First-principles data

cubic F6HfV (space group #225), cell parameters taken from HfNbF6
functional: PBEsol+DMFT
maximum dynamically screened moment of a d shell in the paramagnetic state: 2.969 μB
largest instantaneous d-electron local moment: 2.999 μB

rock-salt ScN (space group Fm-3m)
functional: PBEsol
remark: without LO-TO splitting
ω_max(Γ): 304 cm^-1
observed: ScN (Fm-3m): highest zone-centre phonon = 340.7 cm⁻¹ (film, spectroscopic ellipsometry)

hexagonal Ni5Ta (space group #189)
functional: PBEsol
softest optical mode frequency at q = 0 (negative if unstable): 143.3 cm^-1

trigonal AgF6HfRb (space group #149)
functional: HSE06
average electron effective mass: 0.69 m₀